Calculated properties

[SevenNet-l3i5 (machine-learned potential)] WTi3O8 (space group C222), +1.5% biaxial strain in the (010) plane: volume = 12.5 Å³ per atom
[PET-MAD-S 1.6 (machine-learned potential)] beta-N2SZr2, +3% uniaxial strain along [1-100]: volume = 14.7 Å³ per atom [lab value: unstrained N2SZr2 (P63/mmc): volume 14.47 Å³/atom (diffraction)]
[DFT-PBEsol] InAlS3 (space group P63/mmc), -1% uniaxial strain along [11-20]: volume = 20.4 Å³ per atom
[DFT-r2SCAN] calcium titanium oxide (space group Amm2): volume = 11.6 Å³ per atom [lab value: CaTiO3 (Pnma): volume 11.18 Å³/atom (298 K, diffraction)]
[GFN1-xTB (tight binding)] ordered Sn0.5Ge0.25Si0.25 (space group P-4m2): volume = 27.9 Å³ per atom
[DFT-PBE] Al2NP (space group P-4m2): volume = 15.0 Å³ per atom
[PET-OMAD-S (machine-learned potential)] GeSi2N4 (space group P21/m), -1% biaxial strain in the (001) plane: volume = 10.9 Å³ per atom
[PET-MAD-S 1.6+D3(BJ) (machine-learned potential)] In3GaSe4 (space group P3m1), -0.5% biaxial strain in the (0001) plane: volume = 27.9 Å³ per atom
[PET-MAD-S 1.6 (machine-learned potential)] Na3BaLuSe4 (space group P-43m), +1.5% uniaxial strain along [001]: volume = 33.1 Å³ per atom
[DFT-PBE] wurtzite indium(III) nitride (space group P63mc): volume = 16.0 Å³ per atom [lab value: volume 15.39 Å³/atom (diffraction)]
[PET-OMat-S (machine-learned potential)] Al6Co2RhRu3 (space group Cmmm), +1.6% biaxial strain in the (001) plane: volume = 13.2 Å³ per atom
[DFT-PBE] SrAl2SnO6 (space group R32): volume = 10.8 Å³ per atom
[MACE-MPA-0 (machine-learned potential)] O6Pb2ScTa (space group Amm2): volume = 14.3 Å³ per atom
[DFT-r2SCAN] NiAs-type NbS (space group P63/mmc): volume = 15.6 Å³ per atom [lab value: volume 15.42 Å³/atom (diffraction)]
[SevenNet-l3i5 (machine-learned potential)] AlCu2O4Sc (space group P-3m1): volume = 11.6 Å³ per atom
[WC] copper vanadium selenide (space group P-43m): volume = 21.0 Å³ per atom
[PET-MAD-S 1.6 (machine-learned potential)] As3BGa2 (space group P3m1), +2.4% biaxial strain in the (10-10) plane: volume = 20.3 Å³ per atom
[SevenNet-l3i5 (machine-learned potential)] N5Nb2Ta2Ti (space group C2/m): volume = 10.7 Å³ per atom
[DFT-r2SCAN] AuSb4 (space group Ccce): volume = 27.6 Å³ per atom
[GFN1-xTB (tight binding)] MoSSe (space group P-6m2) (remark: doubtful: it relaxed to a cell whose proportions differ from the given one's by over 8%): volume = 19.0 Å³ per atom
[DFT-r2SCAN] TaNbC2 (space group C2/m), +0.8% uniaxial strain along [001]: volume = 11.2 Å³ per atom
[rev-vdW-DF2] ordered NiCl1.5Br0.5 (space group C2/m), +2% biaxial strain in the (001) plane: volume = 21.1 Å³ per atom
[DFT-PBEsol] ordered Mg0.5Cd0.5Te (space group P-4m2), -2.4% uniaxial strain along [001]: volume = 34.2 Å³ per atom
[DFT-PBEsol] Cl12Cs4HfSn (space group R-3m): volume = 30.7 Å³ per atom